{"compound": "orthorhombic Cu1 Mg1 O4 V1", "space_group": "Cmcm, no. 63", "system": "chlorine at the oxygen position (Cl(O)) (4-fold site), on 1 of 16 sublattice sites", "method": "r2SCAN+rVV10", "net spin moment of the cell [μB]": 1, "largest spin moment on one atom [μB]": 0.750}
{"compound": "Co3Si", "space_group": "Pmmn", "method": "r2SCAN", "net magnetic moment [μB per atom]": 1.00}
{"compound": "monoclinic Fe4 Ni1 Pt1", "space_group": "P2/m, no. 10", "method": "PBEsol", "density of states within about 0.4 eV of the Fermi level [states/eV per atom]": 1.042, "spin polarisation near the Fermi level [%]": -12.17, "largest spin moment on one atom [μB]": 2.575}
{"compound": "Nb2 Ta5", "system": "(101) slab, parent-cubic {710} orientation, thickness of about 10 Å, with replacement of the outermost tantalum by tungsten", "method": "r2SCAN", "density of states within about 0.2 eV of the Fermi level [states/eV per atom]": 0.968}
{"compound": "tetragonal Hf2 Ni9 Sn1", "space_group": "P4/mmm, no. 123", "system": "neutral nickel vacancy (VNi) (site 3 of 4), 48-atom host supercell, chemical potentials taken from the elemental phases", "method": "SevenNet-0 (machine-learned potential)", "formation energy [eV]": 1.49}
{"compound": "Ag2 Ba1 Ga1 Ge1", "system": "(100) slab, roughly 9 angstroms thick, using the ordered phase's crystallographic axes", "method": "PBEsol", "computed band gap [eV]": 0.00}
{"compound": "tetragonal Cu1 In4 Pd1", "space_group": "I422, no. 97", "system": "neutral copper vacancy (VCu), supercell size: 24 atoms", "method": "HSE06", "density of states within about 0.4 eV of the Fermi level [states/eV per atom]": 0.359}
{"compound": "rhombohedral Cu1 Rh4", "space_group": "R3̄m, no. 166", "system": "(101̄1) surface plane, t_film = 9.2 Å", "method": "PET-OMAD-S (machine-learned potential)", "surface energy [J/m²]": 2.48}
{"compound": "tetragonal Ba3 O5 Si1", "space_group": "I4/mcm, no. 140", "system": "rhenium at the silicon position (ReSi), on 1 of 4 sublattice sites", "method": "HSE06", "remark": "doubtful: it includes the strain energy of another functional's geometry", "substitution energy [eV]": 7.18}
{"compound": "orthorhombic In1 Ti5", "space_group": "Amm2, no. 38", "system": "(010) surface plane, t_film = 7.3 Å", "method": "PBEsol", "density of states within about 0.2 eV of the Fermi level [states/eV per atom]": 1.491}
{"compound": "tetragonal Ru2 Ta3 W1", "space_group": "P4/mmm, no. 123", "system": "neutral ruthenium-on-tantalum antisite defect (RuTa) (14-fold site), supercell size: 24 atoms", "method": "MS-B86bl", "density of states within about 0.4 eV of the Fermi level [states/eV per atom]": 0.743}
{"compound": "tetragonal Ge2 Hf2 Mo1", "space_group": "P4/mbm, no. 127", "method": "PET-OMat-S (machine-learned potential)", "formation energy [eV per atom]": -0.60}
{"compound": "C15 ZrMo₂", "space_group": "Fd3̄m, no. 227", "system": "niobium at the zirconium position (NbZr), on 1 of 8 sublattice sites", "method": "r2SCAN", "lattice constant a [Å]": 7.578, "mean distance from the doped site to its 16 nearest neighbours [Å]": 3.163, "change in volume per atom [%]": -0.736}
{"compound": "tetragonal In2 Rh1", "space_group": "I4/mcm, no. 140", "system": "(101) surface plane, t_film = 8.6 Å", "method": "PBEsol", "remark": "doubtful: the cells may differ in a second way, such as a distortion that only some of them made, so their differences needn't come from the stated change", "surface energy [J/m²]": 1.06}
{"compound": "monoclinic Al6 Pd1 Pt9", "space_group": "Cm, no. 8", "system": "small pair separation", "method": "r2SCAN+SOC", "remark": "doubtful: it includes the strain energy of another functional's geometry", "interaction energy of the pair (negative for attraction) [eV]": 0.010}
{"compound": "MnB4", "space_group": "Pnnm", "method": "PBEsol+DMFT", "computed band gap [eV]": 0.00}
{"compound": "tetragonal Cl2 F4 Lu1 Y1", "space_group": "I4/mmm, no. 139", "method": "r2SCAN", "remark": "doubtful: the cell and its end members may not have kept one structure", "energy of mixing from YLuF6 and YLuCl6 in the Fm-3m structure [meV/atom]": -18.75}
{"compound": "rhombohedral F6 K1 U1", "space_group": "R3̄, no. 148", "method": "PBEsol", "computed band gap [eV]": 0.80}
{"compound": "orthorhombic Ag1 La1 Se1 Sr1 Te2", "space_group": "Cmcm, no. 63", "method": "r2SCAN", "lattice constant a [Å]": 4.503, "lattice constant b [Å]": 14.71, "lattice constant c [Å]": 11.25}
{"compound": "monoclinic Cs2 F4 H2 Si1", "space_group": "C2/m, no. 12", "system": "(010) surface plane, t_film = 5.9 Å", "method": "N12-SX", "computed smallest direct gap [eV]": 5.090}
{"compound": "rhombohedral Ca1 F1 N1 Sr1", "space_group": "R3m, no. 160", "system": "(112̄0) surface plane, t_film = 10.8 Å", "method": "HSE06", "surface energy [J/m²]": 1.03}
{"compound": "Ba2InO3Br", "space_group": "P4/nmm", "method": "PBEsol", "volume [Å³ per atom]": 19.7}
{"compound": "orthorhombic Ag4 Cu1 Li1 Mg2 Sc8", "space_group": "Imm2, no. 44", "method": "r2SCAN", "formation energy [eV per atom]": -0.16}
{"compound": "CeGa2", "space_group": "P6/mmm", "method": "LDA", "net magnetic moment [μB per atom]": 0.18, "experiment": "saturation moment per atom = 0.4667 μB"}